DFT results

| formula | symmetry | case | method | result | experimental value |
|---|---|---|---|---|---|
| In₂S₃ (indium sulfide) | I4₁md, tetragonal | element: In | PBEsol, harmonic | lowest q = 0 optical phonon frequency ω calculated with PBEsol (imaginary frequencies given as negative) 38 1/cm; PBEsol maximum zone-center phonon frequency without the nonanalytic term 344 1/cm; PBEsol frequency of the softest cell-doubling mode (negative values denote imaginary modes) 15 1/cm; most negative phonon frequency (PBEsol, 0 if no imaginary modes) 0 1/cm; PBEsol highest phonon frequency ω_max 360 1/cm; ⟨ωph⟩ from PBEsol 186 1/cm | In2S3 (beta, I41/amd): highest zone-centre phonon 368 cm⁻¹ (300 K, Raman) |
| iridarsenite (iridium diarsenide) | - | temperature: 300 | r2SCAN | max. principal κL (300 K, BTE, r2SCAN) 30.45 W m-1 K-1; r2SCAN BTE phonon thermal conductivity κph in the direction of poorest heat conduction at 300 K 26.72 W m-1 K-1; ratio of κL in the most conductive direction to that in the least conductive at 300 K (Boltzmann transport, r²SCAN) 1.14; κL (avg., isotopically pure, 300 K, r2SCAN-BTE) 29.34 W m-1 K-1; mean relative spectral width of the phonon modes at 300 K from Boltzmann transport theory at the r²SCAN level 0.2 %; wave-like tunneling fraction of the lattice thermal conductivity at 300 K from the Boltzmann transport equation with r2SCAN 0.0 % | - |
| Na2CdSn | P63/mmc | - | r2SCAN+rVV10 | crystallographic density Dx 4.31 g/cc; energy relative to competing phases -58 meV/atom; cohesive energy (E_coh) 2.03 eV per atom; density of states at the Fermi energy 0.07 per eV per atom | - |
| Sr4Re7O28Cl | P1 | - | HSE06 | computed direct gap Eg^dir 4.03 eV | - |
| NaBO₂ (sodium metaborate) | R3̄c, rhombohedral | element: Na | r2SCAN, harmonic | one-dimensional root-mean-square displacement of sodium at 298 K from r2SCAN 0.124 angstrom | - |
| epsilon-cobalt monosilicide | - | - | r2SCAN | computed energy band gap 0.00 eV | - |
| AuNa₃Te₂ | Ibam, orthorhombic | - | r2SCAN+rVV10 | bulk modulus B0 21 GPa | - |
| K₂PtTe₂ | Immm, orthorhombic | gap: HSE06 | the Bethe-Salpeter equation (on r2SCAN's bands, from HSE06's gap) | first bright exciton energy (based on the HSE06 gap) 2.18 eV | - |